DFT results

InSb-IV (Cmcm) was studied in PBEsol+D3(BJ), where its average DOS within approximately ±0.4 eV of the Fermi level equals 0.379 states/eV per atom.

WMo₇Ir₅Pt₃ (Pm) (+1% strain applied along the [001] axis) was studied in r2SCAN+rVV10, where its volume equals 15 A^3/atom.

SnGe₄SiN₈ (C2/m) was studied in PET-OMAD-S (machine-learned potential), where its softest optical mode frequency at q = 0 (negative if unstable) equals 124.9 1/cm.

Within PET-OMat-S (machine-learned potential), hexagonal close-packed lanthanum (under biaxial strain of -1.6% in the (0001) plane) is found to have a volume of 37 A^3/atom. Measurements on unstrained La (Fm-3m) find a volume of 37.30 Å³/atom (diffraction).